First-principles data

With HSE06, we obtain for CoI2O6 (space group P21) a theoretical band gap of 4.0 eV. When it is measured, the band gap is 3.7 eV (powder, optical absorption edge).
With HSE06, we obtain for CsIO3 (space group Pmn21) a theoretical band gap of 4.2 eV. When CsIO3 (R3m) is measured, the band gap is 4.2 eV (powder).
Calculations on AgHg2InSeS3 (space group Cm) with SCAN (remark: doubtful: the gap is so narrow that the bands may be crossed or inverted) yield a theoretical band gap of 0.1 eV.
With LDA, we obtain for a RhMo<sub>2</sub>V<sub>3</sub>(110) slab (space group P4/mmm, No. 123) (8.6 Å thin film) a theoretical band gap of 0.0 eV.
Calculations on a Cu<sub>2</sub>YbLiP<sub>2</sub>(10-10) slab (space group P-3m1, No. 164) (10.2 Å thin film) with r2SCAN yield a theoretical band gap of 0.0 eV.
With HSE06, we obtain for an In<sub>2</sub>Ag<sub>3</sub>Au<sub>3</sub>(11-20) slab (space group P3m1, No. 156) (7.4 Å thin film) a theoretical band gap of 0.0 eV.
Calculations on orthorhombic CoEuO<sub>3</sub> with HSE06 (remark: doubtful) yield a theoretical band gap of 2.9 eV.
With HSE06, we obtain for a (0001)-oriented film of Au<sub>2</sub>Pt<sub>3</sub> (around 12 Å thick, {111} surface in the parent cubic setting, substitutional Pd on the outermost Pt sites) a theoretical band gap of 0.0 eV.
With r2SCAN, we obtain for Ag<sub>2</sub>ZrHf (space group Cmm2, No. 35) a theoretical band gap of 0.0 eV.
Calculations on a (0001)-oriented film of Co<sub>3</sub>Fe<sub>2</sub> (around 8 Å thick, {111} surface in the parent cubic setting, substitutional Ni on the outermost Co sites) with r2SCAN yield a theoretical band gap of 0.0 eV.
With r²SCAN+rVV10, we obtain for KAg2PSe4 (1 0 0) (space group I-42m, tetragonal) (3.4 Å thick film) a theoretical band gap of 2.2 eV.
Calculations on U<sub>2</sub>PN<sub>2</sub> (space group P-3m1, No. 164) with optPBE-vdW yield a theoretical band gap of 0.0 eV.
Calculations on a WNb<sub>4</sub>Si<sub>3</sub>(100) slab (space group I4/mcm, No. 140) (9.9 Å thin film) with PBEsol yield a theoretical band gap of 0.0 eV.
With HSE06, we obtain for a V<sub>2</sub>Hf<sub>2</sub>C<sub>3</sub>(001) slab (space group C2/m, No. 12) (5.0 Å thin film) a theoretical band gap of 0.0 eV.
With HSE06, we obtain for Zn<sub>4</sub>RhCo<sub>7</sub>B<sub>4</sub> (space group P1, No. 1) a theoretical band gap of 0.0 eV.
Calculations on Sc2VAsO8 (space group I-4m2) with B3LYP yield a theoretical band gap of 5.1 eV.
With PBEsol, we obtain for Cu3Ru3NbIr (space group P3m1) a theoretical band gap of 0.0 eV.
Calculations on the (11-20) surface of HgZn3Se4 (space group P3m1) (6.1 Å film) with HISS yield a theoretical band gap of 3.0 eV.
With MS-PBEl, we obtain for the (110) surface of Ir5Pt (space group P4/mmm) (7.7 Å film) a theoretical band gap of 0.0 eV.
With PBEsol, we obtain for a Fe<sub>3</sub>As(10-10) slab (space group P6<sub>3</sub>/mmc, No. 194) (4.3 Å thin film) a theoretical band gap of 0.0 eV.
Calculations on a MoTaB(001) slab (space group Cmcm, No. 63) (6.3 Å thin film) with r2SCAN yield a theoretical band gap of 0.0 eV.
Calculations on pyrite PdN<sub>2</sub> with BLYP yield a theoretical band gap of 0.0 eV.
Calculations on an AuKSe(010) slab (space group Cmcm, No. 63) (16.3 Å thin film) with HSE06 yield a theoretical band gap of 2.8 eV.
Calculations on Ta<sub>7</sub>Ge (space group Fmmm, No. 69) with PBEsol yield a theoretical band gap of 0.0 eV.